{"formula": "KLiZrF6", "sg": "P4/nmm", "xc": "r2SCAN", "theoretical band gap [eV]": 7.49}
{"formula": "Hf3S", "sg": "I-4", "xc": "r²SCAN+rVV10", "theoretical band gap [eV]": 0.00}
{"formula": "PtS2Cl6", "sg": "P-1", "xc": "HSE06 with spin-orbit coupling", "theoretical band gap [eV]": 2.92}
{"formula": "K2NiPdCl6", "sg": "Fm-3m", "xc": "r²SCAN+U+rVV10", "theoretical band gap [eV]": 0.53}
{"formula": "Bi2Ga4O9", "sg": "Pbam", "measured": "band gap = 2.75 eV (powder)", "xc": "r2SCAN", "theoretical band gap [eV]": 3.43}
{"formula": "β-magnesium diphosphate", "xc": "HSE06", "theoretical band gap [eV]": 7.50}
{"formula": "Tl2S (thallous sulfide)", "sg": "P31m", "case": "start: r²SCAN", "measured": "Tl2S (R-3): band gap = 1.2 eV", "xc": "GW (G₀W₀@r²SCAN)", "theoretical band gap [eV]": 1.51}
{"formula": "orthorhombic dicalcium germanide", "xc": "HSE06", "theoretical band gap [eV]": 0.74}